Simulation summary

crystal	space group	case	functional	remark	result	experimental value
trigonal Mg3Cd3S4Se2	P3m1, #156	-	PBEsol	-	electron effective mass 0.17 mₑ	-
rhombohedral Mg3Hg2STe4	R3m, #160	-	HISS	-	mean atomic volume 32 Å3/atom	-
rhombohedral diantimony triselenide	-	-	r2SCAN+rVV10	-	mean atomic volume 27 Å3/atom	Sb2Se3 (Pnma): volume 27.09 Å³/atom (diffraction)
monoclinic CoRuP2	P2_1/m, #11	-	MACE-MPA-0 (machine-learned potential)	without LO-TO splitting	maximum zone-center phonon frequency (no LO-TO splitting) 409 1/cm	-
γ-dinickel orthosilicate	-	uniaxial strain ∥ [111]: -1%	PBEsol+DMFT	-	highest long-lived on-site d-electron moment in the paramagnetic (PM) phase 1.878 Bohr magnetons; largest instantaneous d-shell magnetic moment 1.910 Bohr magnetons	-
AlBNSb	P3m1	at 4 GPa	r2SCAN+rVV10	-	a 3.203 angstrom; lattice parameter c 19.14 angstrom; crystallographic density Dx 5.084 g/cm3; mean nearest-neighbour distance 1.972 angstrom; shortest B–X distance (X in the first shell) 1.463 angstrom; maximum distance from B to its first-shell neighbors 2.163 angstrom	-
B20 ruthenium monosilicide	-	-0.75% isotropic strain within the (111) plane	HSE06	-	computed minimum direct band gap 0.873 eV	unstrained RuSi (P213): band gap 0.26 eV (electrical transport)
Ir4Ni	C2/m	at 8 GPa	LDA	-	electronic density of states near the Fermi level (within about 0.4 eV) 1.104 states/eV per atom	-